{"formula": "(110)-oriented chalcopyrite GaCuS2 surface", "case": "9.5 Å thick film", "xc": "rVV10", "remark": "doubtful: it includes the strain energy of another functional's geometry", "surface energy γ [J/m2]": 0.65}
{"formula": "monoclinic In3Se2S", "sg": "Cm", "xc": "PBE+D3", "calculated band gap [eV]": 0.47}
{"formula": "CSi7", "sg": "P3m1", "case": "(11-20) surface, 3.6 Å film", "xc": "WC", "E_vac − E_VBM [eV]": 5.02}
{"formula": "triclinic ordered MoS1.5Se0.5", "sg": "P-1", "expt.": "MoS1.5Se0.5 (alloy, P63/mmc): optical gap 1.79 eV (1 layer, photoluminescence)", "xc": "DFT (PBEsol)", "calculated largest energy gap near the Fermi level [eV]": 0.667, "calculated energy gap between occupied and unoccupied states [eV]": 0.667}
{"formula": "rhombohedral Ca2NBr", "sg": "R-3m", "case": "neutral Br_i center, +2.25% biaxial epitaxial strain on (0001) (ordered-phase indexing), 28-atom simulation cell", "xc": "PBE+D4", "net spin magnetisation per cell [μ_B]": 1, "largest atomic spin magnetic moment [μ_B]": 0.470}
{"formula": "trigonal ordered Mg0.75Zn0.25O", "sg": "P3m1", "case": "In_Zn center, 1 of 4 replaced", "xc": "DFT (PBE)", "remark": "doubtful", "net spin magnetisation per cell [μ_B]": 0.117, "largest atomic spin magnetic moment [μ_B]": 0.018}
{"formula": "CdI2-type SnSe2", "case": "2D sheet, 4 ML", "xc": "PBE+D3", "E_vac − E_VBM [eV]": 6.07}
{"formula": "GaAl3PSbAs2", "sg": "Pm", "xc": "DFT (r2SCAN)", "reciprocal of the direction-averaged inverse hole effective mass [m_e]": 0.288, "ΔH_mix relative to GaAl3PAs3 (Pm) and GaAl3PSb3 (Pm) [meV atom⁻¹]": 27.11}